Simulation summary

Task: estimate the DFT-r2SCAN result for Ti2ZrMo2 (space group #166).
Answer: formation energy from the elements -0.06 eV per atom

Task: estimate the PET-OMAD-S (machine-learned potential) result for K2PdPt2Te4 (space group #69).
Answer: formation energy from the elements -0.51 eV per atom

Q: What does PET-MAD-S 1.6 (machine-learned potential) give for ordered SrGa1.5Al2.5 (space group #115)?
A: The formation energy from the elements is -0.37 eV per atom.

Q: What does RPA@r2SCAN give for Nb2VB4 (space group #71)?
A: The formation energy from the elements is -0.76 eV per atom.

Task: estimate the DFT-r2SCAN result for Cu3Co (space group R-3m).
Answer: formation energy from the elements 0.13 eV per atom

Q: What does r2SCAN-L give for ordered CoS0.5Te0.5 (space group #115)?
A: The formation energy from the elements is -0.19 eV per atom.

Q: What does DFT-r2SCAN give for ordered PbS0.75Te0.25 (space group #65)?
A: The formation energy from the elements is -0.61 eV per atom.

Q: What does DFT (LDA) give for cubic perovskite BaNbO3 (space group Pm-3m)?
A: The formation energy from the elements is -3.27 eV per atom.

Task: estimate the DFT-HSE06 result for Si2Ge3C (space group #8).
Answer: formation energy from the elements 0.24 eV per atom

Q: What does DFT-HSE06 give for TaNb2W2Ti (space group #65)?
A: The formation energy from the elements is 0.01 eV per atom.

Q: What does DFT-PBEsol give for RhSn2 (space group #225)?
A: The formation energy from the elements is -0.45 eV per atom.

As measured, CoTe2 (Pnnm) has a formation enthalpy of -19.5 kcal/mol (measured at 603-723 K, corrected to 298 K with estimated heat capacity change, emf cell).
Q: What does PET-OMat-S (machine-learned potential) give for pyrite-type CoTe2?
A: The formation energy from the elements is -0.18 eV per atom.

Task: estimate the DFT-r2SCAN result for TiIrRhIn (space group #119).
Answer: formation energy from the elements -0.73 eV per atom

Q: What does DFT-HSE06 give for ordered TiSi0.75Ge0.25Se (space group #121) (remark: doubtful: it includes the strain energy of another functional's geometry)?
A: The formation energy from the elements is -0.92 eV per atom.

Q: What does DFT-PBEsol give for YAlV2O8 (space group #82)?
A: The formation energy from the elements is -2.70 eV per atom.

Q: What does DFT (LDA) give for AgSn5 (space group #65)?
A: The formation energy from the elements is 0.16 eV per atom.

Q: What does PET-OMat-S (machine-learned potential) give for Ta3Nb4 (space group #139)?
A: The formation energy from the elements is 0.00 eV per atom.

Q: What does DFT (LDA) give for ZrPtZn (space group #63)?
A: The formation energy from the elements is -0.85 eV per atom.

Q: What does DFT-r2SCAN give for Ba2Zn (space group #139)?
A: The formation energy from the elements is -0.15 eV per atom.

Task: estimate the SevenNet-0 (machine-learned potential) result for PrMn2GeSi (space group #107).
Answer: formation energy from the elements -0.54 eV per atom

Task: estimate the DFT-PBEsol result for NaAlI4 (space group #82).
Answer: formation energy from the elements -1.06 eV per atom

Task: estimate the DFT-HSE06 result for CaCdSi (space group P63/mmc).
Answer: formation energy from the elements -0.34 eV per atom

Q: What does DFT-PBEsol give for YAgCuSi2 (space group #119)?
A: The formation energy from the elements is -0.54 eV per atom.

Task: estimate the AM05 result for CaRhNiSi2 (space group #119).
Answer: formation energy from the elements -0.81 eV per atom

Task: estimate the DFT-PBEsol result for Na3H2F (space group I4/mmm).
Answer: formation energy from the elements -1.04 eV per atom

Task: estimate the r2SCAN+rVV10 result for RhPdZnGa (space group #216).
Answer: formation energy from the elements -0.64 eV per atom

Task: estimate the SOGGA result for Zn6S5O (space group #6).
Answer: formation energy from the elements -0.83 eV per atom

Task: estimate the PET-OMat-S (machine-learned potential) result for CaZn2Al2 (space group #129).
Answer: formation energy from the elements -0.26 eV per atom

Experiment gives Al2Y (Fd-3m) a formation enthalpy of -160.4 kJ/mol (Calvet calorimetry).
Q: What does revTPSS give for Al2Y (space group I4/mmm)?
A: The formation energy from the elements is -0.27 eV per atom.

Q: What does r2SCAN+rVV10 give for ordered PbS0.25Se0.25Te0.5 (space group #166)?
A: The formation energy from the elements is -0.59 eV per atom.

Task: estimate the DFT-r2SCAN result for B7AlN4P4 (space group #156).
Answer: formation energy from the elements -0.46 eV per atom

Q: What does DFT-PBEsol give for ordered Mg0.5Zn0.5O (space group #115)?
A: The formation energy from the elements is -2.09 eV per atom.